| Compound | Space group | Case | Theory | Result | measured |
|---|---|---|---|---|---|
| ZrPtS4 | P2/m | - | GW (G0W0@PBE) | calculated lowest direct bandgap 1.339 eV | - |
| CdSe | Fm-3m | - | GGA-PBEsol | mean magnitude of the group velocity on the Fermi surface 4.520 10⁵ m/s | - |
| GaP | - | -1% [110] uniaxial strain | PET-OMat-S (machine-learned potential) | mean atomic volume 20.7 Å³ per atom | unstrained GaP (F-43m): volume = 20.24 Å³/atom (diffraction) |
| Ru2Ge3 | I4/mmm, #139 | - | LDA | total magnetic moment per atom 0.15 Bohr magnetons per atom | - |